crystal & symmetry & system & functional & result & measured \\
\hline
LaPdGa6 & P4/mmm & -1.2% biaxial strain in the (110) plane & DFT (PBE) & lattice constant a 4.436 Å; lattice constant c 7.901 Å; density 7.090 g/cm³; mean distance to the nearest neighbour 2.645 Å; shortest distance from Pd to its first shell of neighbours 2.595 Å; longest distance from Pd to its first shell of neighbours 2.595 Å & unstrained LaPdGa6 (P4/mmm): a = 4.376, c = 7.923 Å (single crystal, single-crystal X-ray diffraction) \\
NbMo & No. 65 & external pressure of 4 GPa & DFT (PBE) & lattice constant a 3.209 Å; lattice constant b 4.564 Å; lattice constant c 4.503 Å; density 9.510 g/cm³; mean distance to the nearest neighbour 2.765 Å; shortest distance from Nb to its first shell of neighbours 2.765 Å & - \\
Sb3InSe2Te4 & - & 2D sheet, uniaxially strained in-plane by +1.5%, normal to a shortest lattice vector & DFT (PBE) & lattice constant a 4.206 Å; lattice constant b 7.459 Å; mean distance to the nearest neighbour 2.917 Å; height between the outermost atoms 6.980 Å; shortest distance from Sb to its first shell of neighbours 2.880 Å; longest distance from Sb to its first shell of neighbours 3.243 Å & - \\
Ga5InN6 & No. 156 & biaxially strained by -0.5% in the (0001) plane & DFT (r2SCAN) & lattice constant a 3.221 Å; lattice constant c 15.95 Å; density 6.341 g/cm³; mean distance to the nearest neighbour 1.955 Å; shortest distance from N to its first shell of neighbours 1.921 Å; longest distance from N to its first shell of neighbours 2.175 Å & - \\
TaMoCo6 & No. 187 & - & DFT (PBEsol) & lattice constant a 5.078 Å; lattice constant c 4.069 Å; density 11.52 g/cm³; mean distance to the nearest neighbour 2.460 Å & - \\
HfSnTe2Se2 & C2 & +1.5% uniaxial strain along [100] & DFT (r2SCAN) & lattice constant a 9.004 Å; lattice constant b 11.05 Å; lattice constant c 6.260 Å; density 5.294 g/cm³; mean distance to the nearest neighbour 2.600 Å; shortest distance from Hf to its first shell of neighbours 2.509 Å & - \\
TiWTaC3 & C2 & - & DFT (PBEsol) & lattice constant a 5.333 Å; lattice constant b 9.252 Å; lattice constant c 3.082 Å; density 12.00 g/cm³; mean distance to the nearest neighbour 2.164 Å & - \\
ordered In0.5Ga0.5S & No. 187 & biaxially strained by +4.5% in the (0001) plane & PBE+D3(BJ) & lattice constant a 3.895 Å; lattice constant c 15.39 Å; density 4.086 g/cm³; mean distance to the nearest neighbour 2.486 Å; shortest distance from In to its first shell of neighbours 2.536 Å; longest distance from In to its first shell of neighbours 2.797 Å & - \\
CuAlOSe & No. 160 & - & PBE+D3(BJ) & lattice constant a 3.079 Å; lattice constant c 21.55 Å; density 5.221 g/cm³; mean distance to the nearest neighbour 2.186 Å & - \\
CrNbCSi & R3m & -1.6% biaxial strain in the (0001) plane & DFT (PBEsol) & lattice constant a 2.922 Å; lattice constant c 19.42 Å; density 6.418 g/cm³; mean distance to the nearest neighbour 2.155 Å; shortest distance from C to its first shell of neighbours 1.932 Å; longest distance from C to its first shell of neighbours 2.163 Å & - \\
NbPCl & No. 187 & - & PBE+D3(BJ) & lattice constant a 3.254 Å; lattice constant c 24.07 Å; density 4.796 g/cm³; mean distance to the nearest neighbour 2.497 Å; shortest distance from Nb to its first shell of neighbours 2.432 Å; longest distance from Nb to its first shell of neighbours 2.547 Å & - \\
ZrMo2ReS8 & P3m1 & -2.4% biaxial strain in the (0001) plane & PBE+D3(BJ) & lattice constant a 3.184 Å; lattice constant c 23.89 Å; density 5.747 g/cm³; mean distance to the nearest neighbour 2.423 Å; shortest distance from Mo to its first shell of neighbours 2.406 Å; longest distance from Mo to its first shell of neighbours 2.409 Å & - \\